DFT results

With r²SCAN+rVV10, we obtain for NaGaSb2 (P42/mnm) a magnetic moment per atom of 0.00 Bohr magnetons per atom.

With r2SCAN, we obtain for Hf3Cu4Sn4 (I-42m) a magnetic moment per atom of 0.00 Bohr magnetons per atom.

With r2SCAN, we obtain for Lu3RuC (P4/mmm) a magnetic moment per atom of 0.00 Bohr magnetons per atom.

With r2SCAN, we obtain for LaB3N4 (P-62c) a magnetic moment per atom of 0.00 Bohr magnetons per atom.

With r2SCAN, we obtain for Ta2RuPtAlSb (R3m) a magnetic moment per atom of 0.00 Bohr magnetons per atom.

With r2SCAN, we obtain for Fe14Cu3Al10Si (Pmm2) a magnetic moment per atom of 0.00 Bohr magnetons per atom.

As measured, Ni0.5Pt0.5 (alloy, Fm-3m) has a saturation moment per atom of 0.22 μB (average moment per atom). With r2SCAN, we obtain for NiPt (I41/amd) a magnetic moment per atom of 0.64 Bohr magnetons per atom.

Calculations on tetragonal silver indium disulfide with r²SCAN+rVV10 yield a magnetic moment per atom of 0.00 Bohr magnetons per atom.

With r2SCAN, we obtain for Ca5Pd2Ga (I4/mcm) a magnetic moment per atom of 0.00 Bohr magnetons per atom.

With r2SCAN, we obtain for MnScHf2N4 (P4/mmm) a magnetic moment per atom of 0.54 Bohr magnetons per atom.

Calculations on Li3IrPd4Cd4In4 (Fm-3m) with r²SCAN+rVV10 yield a magnetic moment per atom of 0.00 Bohr magnetons per atom.

With r²SCAN+rVV10, we obtain for Ti3C2Bi2 (R-3m) a magnetic moment per atom of 0.00 Bohr magnetons per atom.

Calculations on La2SiO4(SO4) (I-4) with r²SCAN+rVV10 yield a magnetic moment per atom of 0.00 Bohr magnetons per atom.

With PBE0, we obtain for CaLuHfO3N (Pnma) a magnetic moment per atom of 0.00 Bohr magnetons per atom.

Calculations on Li2(NH3)2Te (C2/m) with vdW-DF3-opt2 yield a magnetic moment per atom of 0.00 Bohr magnetons per atom.

With r2SCAN, we obtain for Ti2CoBeAl2 (Cmcm) a magnetic moment per atom of 0.31 Bohr magnetons per atom.

Calculations on Pt2GaGe2 (P63/mmc) with r2SCAN yield a magnetic moment per atom of 0.00 Bohr magnetons per atom.

Calculations on chromium monocarbide (Fm-3m) with r2SCAN yield a magnetic moment per atom of 0.94 Bohr magnetons per atom.

Calculations on ordered Mg0.25Cd0.5Zn0.25O (Imma) with r2SCAN yield a magnetic moment per atom of 0.00 Bohr magnetons per atom.

Calculations on In4Al4SbAs7 (P1) with r²SCAN+rVV10 yield a magnetic moment per atom of 0.00 Bohr magnetons per atom.

Calculations on TaSbO4 (Cc) with r2SCAN yield a magnetic moment per atom of 0.00 Bohr magnetons per atom.

Calculations on Pb31TeSe32 (Cm) with HSEsol yield a magnetic moment per atom of 0.00 Bohr magnetons per atom.

Calculations on ordered Mg0.5Zn0.5Pd (I4/mmm) with r2SCAN yield a magnetic moment per atom of 0.00 Bohr magnetons per atom.

Calculations on Zn2InTaN4 (I-42m) with r²SCAN+rVV10 yield a magnetic moment per atom of 0.00 Bohr magnetons per atom.